Within PBEsol, Co2Pd [P-6m2] is found to have a magnetization M of 1.26 μB per atom.
NaBaTiBiO6 [F-43m] (external pressure of 12 GPa) was studied in r2SCAN0, where its calculated E_g (direct) equals 3.892 eV.
InBN2 [P3m1] was studied in r2SCAN, where its calculated bandgap energy equals 0.00 eV.
Within LDA, WAs [I41md] is found to have a D(E) averaged from about 0.2 eV below to about 0.2 eV above E_F of 0.618 states/eV per atom and an average v_F of 4.161 10⁵ m/s.
VGe2Bi [R3m] was studied in LDA, where its D(E) averaged from about 0.2 eV below to about 0.2 eV above E_F equals 0.802 states/eV per atom, its average v_F equals 2.381 10⁵ m/s, its spin polarization near E_F equals 16.75 % and its largest atomic spin magnetic moment equals 1.013 μ_B.
Au2AgSn [P-6m2] (ε_biax = +1% in the (0001) plane) was studied in LDA, where its out-of-plane strain normal to (0001) equals -1.689 %.
Within PBE, zinc-blende SiGe [F-43m] (remark: doubtful: it includes the strain energy of another functional's geometry) is found to have a relative energy vs. the P3m1 polymorph of 1.60 meV atom⁻¹.
Ta3NbO10 [Amm2] (ε_biax = -3.6% in the (001) plane) was studied in PBEsol, where its strain energy equals 23.75 meV atom⁻¹ and its direction-averaged in-plane stress σ_ip (positive for tension) equals -6.053 GPa.
Within EAM (force field), AgAl [R-3m] is found to have a cell volume per atom of 16.7 Å^3/atom. Experiment gives AgAl (R-3m) a volume of 17.18 Å³/atom (diffraction).
NiSb [Fm-3m] was studied in MACE-MPA-0 (machine-learned potential), where its cell volume per atom equals 18.5 Å^3/atom. When NiSb (P63/mmc) is measured, the volume is 17.28 Å³/atom (diffraction).
Within MACE-MPA-0 (machine-learned potential), SnGeO3 [C2/c] (remark: without LO-TO splitting) is found to have a maximum zone-center phonon frequency (no LO-TO splitting) of 823 1/cm.
Within PBEsol, KFeTe2 [C2/c] is found to have a ⟨d_NN⟩ (Te site, 2-fold coordination) of 2.504 Å.
Within PET-MAD-S 1.6 (machine-learned potential), In3PSb2 [I4/mmm] (at 3 GPa) is found to have a cell volume per atom of 24.5 Å^3/atom.
Within PET-MAD-S 1.6+D3(BJ) (machine-learned potential), TaNbP2 [P1] is found to have an isotropic aggregate V_S of 3.389 km s⁻¹ and a Debye temperature from elastic wave velocities of 448.6 K.
Within PET-MAD-S 1.6+D3(BJ) (machine-learned potential), Hg3AsSe4I [P63mc] (external pressure of 1.5 GPa) is found to have a cell volume per atom of 27.4 Å^3/atom.
Within PBE+U, LiFe2P2O8 [Cm] is found to have a ΔH_f of -2.40 eV per atom.